| formula | symmetry | theory | volume [Å³ per atom] | lab value |
|---|---|---|---|---|
| orthorhombic BaLu2Se4 | Pnma | r2SCAN+rVV10 | 27.4 | volume 27.54 Å³/atom (293 K, diffraction) |
| tetragonal CeCu4Si3 | P4/mmm | r2SCAN | 15.3 | - |
| orthorhombic Tb3Ni4As4 | Immm | r2SCAN | 17.1 | - |
| Sr2Ge | Pnma | vdW-DF-cx | 32.4 | volume 33.67 Å³/atom (diffraction) |
| monoclinic ordered Hf0.5Zr1.5S3 | C2/m | r2SCAN+rVV10 | 20.0 | - |
| orthorhombic Sr3Pd2As3 | Cmcm | r2SCAN | 24.7 | - |
| orthorhombic CuAsSe | Pbcn | r2SCAN | 21.4 | volume 21.29 Å³/atom (diffraction) |
| Ba2YFe3O8 | P4/mmm | r2SCAN | 12.9 | - |
| MgMnTe2 | Pna21 | r2SCAN+rVV10 | 32.2 | - |
| SiSe | Pnma | vdW-DF3-opt2 | 21.3 | - |
| trigonal RbAu3Se2 | P-3m1 | r2SCANh | 29.8 | volume 28.17 Å³/atom (diffraction) |
| triclinic Bi8Ga16MoS31 | P1 | r2SCANh | 24.6 | - |
| monoclinic Cs16Cu15AuSe16 | C2/m | HSEsol | 32.6 | - |
| cubic Sc4Rh7Ge6 | Im-3m | r2SCAN | 15.8 | - |
| hexagonal Hf5NiSn3 | P6_3/mcm | r2SCAN | 20.2 | - |
| Nb3Mo5 | P4/mmm | r2SCAN | 16.4 | - |
| monoclinic Na4AlTiGe2O8(PO4) | Cc | r2SCAN | 12.0 | - |
| TiVO4 | Pc | r2SCAN+U+rVV10 | 10.0 | - |
| cubic Mg31PdGe16 | I-43m | B3LYP | 21.9 | - |
| cubic Zr2TcRu | Fm-3m | r2SCAN | 17.4 | - |
| orthorhombic NaSn2Se3 | Immm | r2SCAN+rVV10 | 25.0 | - |
| LaTaN3 | P21/c | r2SCAN | 13.7 | - |
| Mg2Ga2S5 | P-3m1 | r2SCAN+rVV10 | 19.9 | - |
| orthorhombic Mn2Co3Al | Cmmm | r2SCAN | 11.4 | - |